DFT results

With PBEsol, we obtain for NaLiBe2As2 [P-3m1] an average volume per atom of 16.8 Å^3/atom. Calculations on TiNiCuAl [#216] (at 12 GPa) with HSE06 yield an average volume per atom of 12.1 Å^3/atom. With HSE06, we obtain for La2PtSi3 [Imm2] an average volume per atom of 21.6 Å^3/atom. Calculations on Ba3Pt3AlZn2In3 [#8] with PET-OMat-S (machine-learned potential) yield an average volume per atom of 27.3 Å^3/atom. Calculations on Y2AsN [#123] (at 2.5 GPa) with r2SCAN yield an average volume per atom of 19.6 Å^3/atom. Calculations on Ta2NbRu6Pt3 [#12] with TM yield an average volume per atom of 14.7 Å^3/atom. With r2SCAN, we obtain for Mo6AlSn [#200] an average volume per atom of 15.9 Å^3/atom. With r2SCAN+rVV10, we obtain for NiO2F2 [#2] ([010] axis strained uniaxially by -1.2%) an average volume per atom of 10.7 Å^3/atom. With PBEsol, we obtain for K3AgCl4 [#65] an average volume per atom of 27.3 Å^3/atom. Calculations on Zr2Se [P-3m1] with HSE12s yield an average volume per atom of 21.6 Å^3/atom. In the lab, Zr2Se (Pnnm) shows a volume of 19.98 Å³/atom (diffraction). With PBEsol, we obtain for CdBr3 [C2] an average volume per atom of 36.1 Å^3/atom. Calculations on KSnFI2 [#11] with SevenNet-l3i5+D3(BJ) (machine-learned potential) (remark: doubtful: it relaxed to a cell whose proportions differ from the given one's by over 8%) yield an average volume per atom of 31.8 Å^3/atom. With LDA, we obtain for TaGaAs [#129] an average volume per atom of 16.3 Å^3/atom. With r2SCAN, we obtain for Ta2Ru [P-3m1] an average volume per atom of 16.3 Å^3/atom. With N12, we obtain for TiMo7 [#123] (-1% equibiaxial strain in (001)) an average volume per atom of 15.2 Å^3/atom. Calculations on ordered GeS0.5Te1.5 [#8] (+1.6% equibiaxial strain in (001)) with HSE06+D3(BJ) (remark: doubtful: a label or description may not fit the structure that was computed) yield an average volume per atom of 31.5 Å^3/atom.